Calculations on PtBi2 in P-3m1 with r2SCAN+rVV10 yield a V/N of 26.5 A^3/atom. Experiment gives PtBi2 (Pa-3) a volume of 25.08 Å³/atom (diffraction).

Calculations on BaFeO2(OH) in Ima2 with r2SCAN+rVV10 yield a V/N of 11.5 A^3/atom.